Calculated properties

Formula; Space group; System; Theory; Remark; Result; lab value
RbKPtI6; F-43m; -; HSE06@PBE; -; calculated E_gap 0.9 eV; -
CaMg2Sb2; P-3m1; +2.4% biaxial strain in the (10-10) plane, other dimensions held; PBE0@PBE; -; calculated E_gap 1.9 eV; -
GaBN2; R3m; -; HSE06@PBE; -; calculated E_gap 4.2 eV; -
Mo2WN3; C2/m, No. 12; +3.6% shear deformation between [100] and [010]; r²SCAN; -; "DOS within ~0.4 eV of E_F 0.448 states/eV per atom; elastic strain energy 10.55 meV atom⁻¹; shearing stress 9.385 GPa"; -
ordered Ge0.75Si0.25O2; P2/m, No. 10; biaxial ε_∥ = +0.8%, (010) plane; HSE06@PBE; -; calculated direct band gap 3.893 eV; -
TiHfPb2O6; R3m, No. 160; -; GLLB-SC; -; calculated direct band gap 4.432 eV; -
alpha-bismuth trioxide; P21/c, No. 14; biaxial ε_∥ = -3%, (010) plane; CHGNet 0.3.0+D3(BJ) (machine-learned potential); doubtful: it relaxed to a cell whose proportions differ from the given one's by over 8%; mean atomic volume 16 Å³ per atom; unstrained Bi2O3 (P21/c): volume = 16.51 Å³/atom (diffraction)
Zn2HgCdS4; P3m1, No. 156; (10-10)-plane biaxial strain: +2%, cell clamped out of plane; HSE06@PBE; -; calculated E_gap 1.6 eV; -